First-principles data

compound, symmetry, system, measured, theory, remark, result
Ni1 Pt1, R-3m, (11-20) in-plane biaxial strain of -0.5%, -, SevenNet-l3i5 (machine-learned potential), -, lowest optical phonon at the zone centre (negative if imaginary) 138.2 cm⁻¹
Pb2Sb2O7, C2/m, on the lattice of Ca2Sb2O7, -, Hartree-Fock, without LO-TO splitting, highest zone-center phonon 1017 cm⁻¹
monoclinic Cu2GeS3, -, -, -, PET-MAD-S 1.6 (machine-learned potential), -, volume 18 Å³ per atom
Mo3 S3 Se2 Te1, Cm, -, -, MACE-MPA-0+D3(BJ) (machine-learned potential), -, lowest optical phonon at the zone centre (negative if imaginary) 96.37 cm⁻¹
Se2 Si1, I-42d, -, "Se2 Si1 (phase not stated): formation enthalpy -0.6136 eV/atom (single crystal, 298.15 K, fluorine combustion calorimetry)", PBEsol, -, formation energy -0.4 eV per atom
Cs1 Na2 O6 Rb1 Ti2, Amm2, -, -, PBEsol, -, theoretical band gap 3.5 eV
Au1 Ni1 Pd1 Sn1, I-4m2, -, -, HSE06, -, theoretical band gap 0.0 eV
Ag1 Ca2 Cd1, Fm-3m, -, -, r2SCAN, -, formation energy -0.3 eV per atom
K2MgH3F, Immm, at 6 GPa, -, PBEsol, -, static dielectric constant 6
Si2 Sn1, P3m1, -, -, r2SCAN, -, lattice constant a 4.116 Å; lattice constant c 10.11 Å; density 3.916 g/cm³; mean distance to the nearest neighbour 2.471 Å; shortest distance from Sn to its first shell of neighbours 2.552 Å; longest distance from Sn to its first shell of neighbours 2.609 Å
Ba1 La2 Se6 Sr1, Cm, -, -, r2SCAN, -, density 4.407 g/cm³; mean distance to the nearest neighbour 2.864 Å; lattice constant a 16.52 Å; lattice constant b 5.668 Å; lattice constant c 8.270 Å; β of the conventional cell 108.1 °
B20 CoSi, P213, -2.4% uniaxial strain along [110], "unstrained CoSi (P213): highest zone-centre phonon 420 cm⁻¹ (single crystal, infrared reflectivity)", GFN1-xTB (tight binding), without LO-TO splitting, highest zone-center phonon 429 cm⁻¹